Simulation summary

formula; symmetry; system; expt.; functional; remark; result
LiNaB₂O₄; No. 82; -; -; PBE; -; electron effective mass 0.64 m₀
lutetium chloride; No. 176; fixed LaCl₃ cell; -; PBEsol; -; "lowest zone-center optical phonon frequency (negative if imaginary) 36.11 1/cm; average ε∞ 3.788; polarization-averaged long-wavelength refractive index 1.946; double refraction (ne − no) 0.100"
w-boron nitride; -; under uniaxial strain of -2.4% in the [11̄00] direction; unstrained BN (hexagonal (h-BN), P63/mmc): band gap = 5.8 eV (reflection); HSE06@PBE; -; calculated band-gap energy 6.4 eV
TiHfGe₂Si₂; No. 22; +2.4% biaxial strain parallel to (001); -; PBE; -; "longest Hf–X distance (X = first-shell neighbor) 2.969 Å; perpendicular strain ε⊥ along the (001) normal -1.064 %"
CuNi; No. 187; -; -; PBEsol; -; formation energy 0.0 eV/atom
AuCdSn2; P-6m2; -; -; PBE; -; calculated band-gap energy 0.0 eV
MoW₂Si₆; No. 21; -; -; CHGNet 0.3.0 (machine-learned potential); -; volume 14 Å³/atom
CoGdGe; No. 62; -; -; PBE+U; -; maximum local spin moment 6.940 μ_B
Sr2TiSnO6; Fm-3m; -; -; rigid-ion Morse (force field); -; "polycrystalline P-wave velocity 7.078 km s⁻¹; polycrystalline transverse sound velocity 4.037 km s⁻¹; Debye temperature from elastic constants 572.0 K"
Sn₂CSi₅; No. 35; under an applied pressure of 4 GPa; -; r2SCAN; -; volume 20 Å³/atom
AgBSn; P63/mmc; -; -; LDA; -; volume 17 Å³/atom
tetragonal strontium titanate; -; -; -; LDA; doubtful: it includes the strain energy of another functional's geometry; energy relative to the P63/mmc phase -55.88 meV atom⁻¹
MoTiN₂; No. 187; -; -; PBEsol; -; volume 10 Å³/atom
BiGaO3; P63/mmc; -; -; PBE; -; volume 14 Å³/atom
cubic CsMnF3; Pm-3m; -; -; PBEsol; -; bulk modulus B 70 GPa
FeSi-type ruthenium monosilicide; No. 198; -; density = 8.3 g/cm³ (cubic, T^4), a = 4.7 Å (cubic, T^4); r2SCAN; -; "density 8.219 g/cm³; mean distance to the closest neighbouring atom 2.380 Å; unit-cell edge length a 4.708 Å; ⟨dNN⟩ (Ru site, 13-fold coordination) 2.694 Å"
AgRbBr₂; No. 164; -; -; PBE; -; lowest zone-center optical phonon frequency (negative if imaginary) 40.29 1/cm
alpha-magnesium; -; under an applied pressure of 2 GPa; Mg (hcp, P63/mmc) at ambient pressure: highest zone-centre phonon = 7.23 THz, or 241 cm⁻¹ (290 K, Γ3+ mode, from force-constant fit to measured phonon data); MACE-MPA-0 (machine-learned potential); without LO-TO splitting; highest optical phonon frequency at Γ 243 1/cm
YInCs₂Br₆; No. 225; fixed Cs₂NaYBr₆ cell; -; PBE; -; lowest zone-center optical phonon frequency (negative if imaginary) -41.69 1/cm
MgSnN2; P3m1; +1.6% biaxial strain in the (11-20) plane, other dimensions held; -; WC; -; "strain energy per atom 5.763 meV atom⁻¹; average of the two in-plane principal stresses (tension taken as positive) 3.931 GPa"
Al₂Ga₃InN₆; No. 8; -1.5% biaxial strain parallel to (010); -; PBEsol; -; calculated band-gap energy 1.9 eV
FeCoPt2B4; Pm; -1.6% biaxial strain in the (100) plane; -; LDA; -; "unit-cell edge length a 3.872 Å; lattice parameter b 2.971 Å; unit-cell edge length c 6.196 Å; density 12.77 g/cm³; mean distance to the closest neighbouring atom 1.948 Å; minimum first-shell distance around B 1.797 Å"
GeTiO₃; No. 221; -; -; GW (G₀W₀@PBE); doubtful: the step to a band edge, which was taken from another method's bands, may not hold here; calculated band-gap energy 3.1 eV
Mo₂W₂SSe₇; No. 156; -1.6% biaxial strain parallel to (0001); -; GFN1-xTB (tight binding); -; "directionally averaged hole effective mass (harmonic mean) 1.189 m₀; strain energy per atom 5.665 meV atom⁻¹; average of the two in-plane principal stresses (tension taken as positive) -3.056 GPa"
SnGeN₂; No. 122; under an applied pressure of 16 GPa; -; r2SCAN; -; volume 13 Å³/atom
CrAgSSe; No. 160; -; -; PBE; -; "density 5.996 g/cm³; mean distance to the closest neighbouring atom 2.557 Å; unit-cell edge length a 3.622 Å; unit-cell edge length c 19.81 Å; ⟨dNN⟩ (Ag site, 6-fold coordination) 2.853 Å"
AlCuAg₂; No. 25; -; -; PBEsol; -; N(E) within ~0.2 eV of EF 0.309 states/eV per atom
Ga₂Li₂Se₃S; No. 8; +1% biaxial strain parallel to (001); -; PBEsol; -; "strain energy per atom 0.624 meV atom⁻¹; average of the two in-plane principal stresses (tension taken as positive) 0.509 GPa"
Sn₅S₄Se; No. 71; +2% biaxial strain parallel to (001); -; PBE; -; "strain energy per atom 6.046 meV atom⁻¹; average of the two in-plane principal stresses (tension taken as positive) 1.880 GPa"
wurtzite indium phosphide; No. 186; under uniaxial strain of +1.6% in the [11̄00] direction; unstrained InP (F-43m): volume = 25.27 Å³/atom (diffraction); PBE; -; volume 27 Å³/atom
HfZrO4; P21/c; -; -; vdW-DF-cx; doubtful: it includes the strain energy of another functional's geometry; formation energy -3.6 eV/atom
TaVC2; P-6m2; -; -; PET-OMAD-S (machine-learned potential); -; formation energy -0.5 eV/atom